Simulation summary

[GGA-PBEsol] K₂MgCl₄ (I4/mmm), (100) surface, 9.8 Å film: ionization energy = 6.29 eV
[GGA-PBE] CoCl₂, neutral antisite Co on the Cl sublattice (Co_Cl) in a sheet, 36-atom cell (remark: doubtful): ionization energy = 6.00 eV
[r2SCAN+D3(BJ)] Bi₂O₂BrCl (Imma), sheet, 1 layer: ionization energy = 7.59 eV
[GGA-PBEsol] AlSb (F-43m), (110) surface, 10.9 Å film: ionization energy = 4.87 eV; vs experiment: ionisation energy 5.22 eV ((110) face)
[GGA-PBE] HfZrO₄ (Cmmm), (100) surface, 6.8 Å film: ionization energy = 7.39 eV
[LDA] wurtzite BeSe, (11-20) surface, 7.3 Å film: ionization energy = 6.41 eV
[vdW-DF-cx] SnPtSe₄ (C2/m), sheet, 2 layers: ionization energy = 5.52 eV
[MS2] GaAl2P3 (P3m1), (11-20) surface, 5.8 Å film: ionization energy = 5.79 eV
[HSE06@PBE] SnGeO4 (I-4m2), (100) surface, 5.8 Å film: ionization energy = 7.72 eV
[r²SCAN] α-GeSe (Pnma), sheet, 2 layers: ionization energy = 4.70 eV; vs experiment: GeSe (orthorhombic layered, Pnma): ionisation energy 5.48 eV (XPS)
[HSE06@PBE] GaNbO4 (I-4m2), (100) surface, 7.6 Å film: ionization energy = 8.41 eV
[optB88-vdW] 1T-HfS₂, sheet, 1 layer: ionization energy = 6.58 eV